Simulation summary

According to DFT-r2SCAN, In4SiS4 (space group Cc, no. 9) has a theoretical band gap of 0.78 eV.
According to TM, CaO (ε_[110] = +2.4%, uniaxial) has a volume per atom of 14.1 A^3/atom. When unstrained CaO (Fm-3m) is measured, the volume is 13.92 Å³/atom (298 K, diffraction).
At the r²SCAN+D3(BJ) level, α-O (space group C2/m, no. 12) (initial structure: C2/c) shows a B0 of 4 GPa. When O (C2/m) is measured, the bulk modulus is 3.6 GPa (at 8 K, from the isothermal compressibility).
According to PBEsol+DMFT, RhPd (space group I41/amd, no. 141) (ε_[001] = +2%, uniaxial) has a largest local d moment surviving at long times in the paramagnet of 0.268 Bohr magnetons, a largest instantaneous d-shell magnetic moment of 1.318 Bohr magnetons and a mass enhancement factor of 1.303.
According to GAM, ZnPo (space group Fm-3m, no. 225) has a B0 of 30 GPa.
According to DFT-r2SCAN, La4Zn3 (space group R-3, no. 148) has a volume per atom of 27.3 A^3/atom.
At the DFT-HSE06 level, CaZrSeO6 (space group P312) (+1.6% biaxial strain in the (11-20) plane) shows a theoretical band gap of 3.89 eV.
According to PET-OMAD-S (machine-learned potential), CdSnBr6 (space group R-3, no. 148) has an E_form of -0.79 eV per atom.